First-principles data

Calculations on CaMgAu₂ in P4/mmm (+1.2% shear strain between [100] and [001]) with HISS yield a calculated bandgap of 0.00 eV.
Calculations on hexagonal Ga2S3 in P61 (+2% biaxial strain in the (11-20) plane) with HSEsol yield a calculated bandgap of 2.74 eV. In experiments on unstrained Ga2S3 (monoclinic, Cc), the band gap is 3.05 eV (single crystal, 300 K, thermoreflectance).
With GW (G0W0@HSE06), we obtain for Mg₂CdZn₃Te₆ in P3m1 (+2.4% biaxial strain in the (0001) plane) a calculated bandgap of 2.37 eV.
With HSE06, we obtain for VPb₂Br₆ in C2/m (on the lattice of VPb2I6) a calculated bandgap of 2.87 eV.